Calculated properties

| Compound | Symmetry | System | Functional | Remark | Maximum zone-center phonon frequency (no LO-TO splitting) [cm-1] | measured |
|---|---|---|---|---|---|---|
| CaS3 | Aea2, #41 | - | PBEsol+D3(BJ) | without LO-TO splitting | 476 | - |
| Ti2PdAu3 | P4mm, #99 | - | MACE-MPA-0 (machine-learned potential) | without LO-TO splitting | 235 | - |
| NaYSSe | R3m, #160 | - | PBEsol+D3(BJ)+SOC | without LO-TO splitting | 267 | - |
| TiPtSSe3 | Pm | +1.5% biaxial strain in the (100) plane, other dimensions held | rVV10 | without LO-TO splitting | 387 | - |
| Mn2AuGe | P4/mmm, #123 | - | PET-OMat-S (machine-learned potential) | without LO-TO splitting | 220 | - |
| ZnHg3Te4 | Amm2 | - | Stillinger-Weber (force field) | without LO-TO splitting | 254 | - |
| Ba2Ca2P2O | I4/mmm, #139 | - | PET-OMAD-S (machine-learned potential) | without LO-TO splitting | 359 | - |
| GeSi2 | I-4m2 | -2% biaxial strain in the (001) plane | r2SCAN | without LO-TO splitting | 502 | - |
| Ta4CuAgAl6 | C2/m, #12 | - | MACE-MPA-0 (machine-learned potential) | without LO-TO splitting | 281 | - |
| Ga2SbBi | I-42d, #122 | on the lattice of Al2SbBi | PBEsol | without LO-TO splitting | 203 | - |
| InGaAl2N4 | R-3m | -3% uniaxial strain along [0001] | PBEsol | without LO-TO splitting | 734 | - |
| Gd3RbNa2S6 | C2/m | - | HSE06 | without LO-TO splitting | 276 | - |
| Y2SnSe4 | C2/m, #12 | - | LDA | without LO-TO splitting | 214 | - |
| Ti3InN | Pm-3m | -1% biaxial strain in the (001) plane | PBEsol | without LO-TO splitting | 623 | - |
| ZrNBr | R-3m, #166 | - | CHGNet 0.3.0+D3(BJ) (machine-learned potential) | without LO-TO splitting | 411 | - |
| tetragonal YNbO4 | - | - | PBEsol | without LO-TO splitting | 785 | YNbO4 (M fergusonite (monoclinic), C2/c): highest zone-centre phonon 815 cm⁻¹ (powder, Raman-active modes only, Raman spectroscopy) |
| Cs4BeAs2 | R-3m | on the lattice of Cs4BeP2 | r²SCAN+D3(BJ)-ATM | without LO-TO splitting | 818 | - |
| BaS3 | Aea2, #41 | +2.4% uniaxial strain along [010], other dimensions held | PBEsol | without LO-TO splitting | 469 | - |
| Au2AsPO8 | C2, #5 | - | r²SCAN+D3(BJ) | without LO-TO splitting | 1037 | - |
| CdZn2In2O6 | R3m | at 10 GPa | Hartree-Fock | without LO-TO splitting | 757 | - |
| stannite Cu2CdSnSe4 | I-42m | - | SOGGA | without LO-TO splitting | 228 | - |
| Mg3SiO | Pm-3m, #221 | - | PBEsol | without LO-TO splitting | 443 | - |
| AuInTe4 | C2/m, #12 | +1.5% biaxial strain in the (001) plane | r2SCAN | without LO-TO splitting | 182 | - |
| LaIrGe2Sn | I4mm | - | HSE06 | without LO-TO splitting | 252 | - |
| Al3SeS | P2/m, #10 | - | r2SCAN | without LO-TO splitting | 399 | - |
| Al2CTe | P-4m2, #115 | - | PBEsol | without LO-TO splitting | 653 | - |
| Sc2RuPt | P4/mmm, #123 | +2% biaxial strain in the (100) plane | PBEsol | without LO-TO splitting | 318 | - |
| CdPbSe2 | P4/mmm | - | rVV10 | without LO-TO splitting | 118 | - |
| Ga3P2Sb | I-4m2, #119 | at 3 GPa | r2SCAN | without LO-TO splitting | 367 | Ga3P2Sb (alloy, F-43m): highest zone-centre phonon 335 cm⁻¹ (film, Raman scattering) |
| Li4TiS4 | I-42m | - | optB88-vdW | without LO-TO splitting | 494 | - |
| H4SnNCl3 | R3 | at 1.5 GPa | LDA | without LO-TO splitting | 3264 | - |
| B8 MgTe | - | +1.5% shear strain between [1-100] and [11-20] | r²SCAN+D3(BJ)-ATM | without LO-TO splitting | 313 | - |